Computed values

| Formula | Symmetry | Case | Theory | Calculated band gap [eV] | observed |
|---|---|---|---|---|---|
| (010)-oriented Pb$_2$SeTe surface | #12 | 17.8 Å thick layer | HISS | 1.37 | bulk PbSe0.5Te0.5 (alloy, Fm-3m): band gap 0.3 eV (300 K, optical gap) |
| Bi$_3$InSb$_2$Te$_9$ | #8 | - | HSEsol+SOC | 0.17 | - |
| Sr$_2$Au$_3$Ga$_6$ | #189 | - | r2SCAN meta-GGA | 0.00 | - |
| PbSnSe$_3$ | #5 | - | SG4 | 0.00 | - |
| PtAgBi$_6$ | #148 | - | HSE06 hybrid DFT | 0.00 | - |
| NaCd$_2$InS$_4$ | #121 | - | DFT-LDA | 1.43 | - |
| Y$_4$Ir$_2$Pd | #166 | - | HSE06 hybrid DFT | 0.00 | - |
| Mg$_4$ZnSSe$_4$ | #1 | - | SCAN0 | 4.51 | - |
| Sc2ZrPd | P4/mmm | (110) surface, 9.3 Å film | HISS | 0.00 | - |
| Ca$_6$Pd$_5$Ag | #65 | - | HSE06 hybrid DFT | 0.00 | - |
| (11-20)-oriented HfZrN surface | #156 | 4.8 Å thick layer | HSE06 hybrid DFT | 0.00 | - |
| PdP$_2$S$_6$ | #5 | 2D sheet, 2L | DFT-LDA | 0.62 | - |